DFT results

r²SCAN+D3(BJ) run on tetragonal Cu₂MgS₄Si (I-42m, #121) (remark: without LO-TO splitting) finished: highest optical phonon frequency at Γ = 512 cm⁻¹
GFN1-xTB (tight binding) run on orthorhombic ordered InP₀.₈As₀.₂ (Imm2, #44) (remark: without LO-TO splitting) finished: highest optical phonon frequency at Γ = 346 cm⁻¹
HSE run on orthorhombic Au₂S₄SiZn (Pmn2₁, #31) (remark: without LO-TO splitting) finished: highest optical phonon frequency at Γ = 524 cm⁻¹
r²SCAN run on ScGa2Al2N5 (R3m) (remark: without LO-TO splitting) finished: highest optical phonon frequency at Γ = 806 cm⁻¹
HSE run on tetragonal AuCIrY₂ (P4/mmm, #123) (remark: without LO-TO splitting) finished: highest optical phonon frequency at Γ = 856 cm⁻¹
HSE run on tetragonal NiTa₃ (P4/mmm, #123) (remark: without LO-TO splitting) finished: highest optical phonon frequency at Γ = 191 cm⁻¹
r²SCAN run on tetragonal Ta₂W (I4/mmm, #139) (remark: without LO-TO splitting) finished: highest optical phonon frequency at Γ = 174 cm⁻¹
GGA-PBEsol run on rhombohedral HgSSeZn (R3m, #160), -1.5% equibiaxial strain in (0001) (remark: without LO-TO splitting) finished: highest optical phonon frequency at Γ = 299 cm⁻¹
GGA-PBEsol run on tetragonal Ca₂SrZn₃ (P4/mmm, #123) (remark: without LO-TO splitting) finished: highest optical phonon frequency at Γ = 179 cm⁻¹
AM05 run on tetragonal LaSc₂Zn (P4/mmm, #123) (remark: without LO-TO splitting) finished: highest optical phonon frequency at Γ = 186 cm⁻¹
r²SCAN run on LuSnSbO6 (P312) (remark: without LO-TO splitting) finished: highest optical phonon frequency at Γ = 684 cm⁻¹
GGA-PBEsol run on wurtzite CdS (P63mc), -1.5% uniaxial strain along [1-100] (remark: without LO-TO splitting) finished: highest optical phonon frequency at Γ = 298 cm⁻¹; vs experimental value: CdS (F-43m): highest zone-centre phonon 246 cm⁻¹ (film, 4.1 nm, 100 K, in situ resonant Raman)
GGA-PBEsol run on rhombohedral Ag₃SbSe₃ (R3c, #161) (remark: without LO-TO splitting) finished: highest optical phonon frequency at Γ = 219 cm⁻¹
GGA-PBEsol run on rhombohedral CoNi₃ (R-3m, #166), +1.6% equibiaxial strain in (0001) (remark: without LO-TO splitting) finished: highest optical phonon frequency at Γ = 308 cm⁻¹
r²SCAN run on GaAl2As3 (Pmn21) (remark: without LO-TO splitting) finished: highest optical phonon frequency at Γ = 383 cm⁻¹
r²SCAN run on trigonal ordered Mg₀.₅Cd₀.₅S (P3m1, #156), -1% strain applied along the [1-100] axis (remark: without LO-TO splitting) finished: highest optical phonon frequency at Γ = 334 cm⁻¹
HSE run on trigonal AgCl₆IrK₂ (P-3m1, #164), +1% uniaxial deformation along [1-100], cell otherwise fixed (remark: without LO-TO splitting) finished: highest optical phonon frequency at Γ = 322 cm⁻¹
GFN1-xTB (tight binding) run on rock-salt CTi (Fm-3m, #225), -1% strain applied along the [111] axis (remark: without LO-TO splitting) finished: highest optical phonon frequency at Γ = 387 cm⁻¹
optB88-vdW run on GeIBr2 (C2/m), at 2 GPa (remark: without LO-TO splitting) finished: highest optical phonon frequency at Γ = 301 cm⁻¹
PET-OMat-S (machine-learned potential) run on tetragonal NiV₄Zn (P4/mmm, #123) (remark: without LO-TO splitting) finished: highest optical phonon frequency at Γ = 282 cm⁻¹
GGA-PBEsol run on rhombohedral FLaS (R-3m, #166) (remark: without LO-TO splitting) finished: highest optical phonon frequency at Γ = 373 cm⁻¹
GGA-PBEsol run on tetragonal NbPt₄V₃ (I4/mmm, #139) (remark: without LO-TO splitting) finished: highest optical phonon frequency at Γ = 271 cm⁻¹
MACE-MPA-0 (machine-learned potential) run on rhombohedral Na₂O₈PbSe₂ (R-3m, #166) (remark: without LO-TO splitting) finished: highest optical phonon frequency at Γ = 823 cm⁻¹
LDA run on cubic GeOs₂Ti (Fm-3m, #225) (remark: without LO-TO splitting) finished: highest optical phonon frequency at Γ = 253 cm⁻¹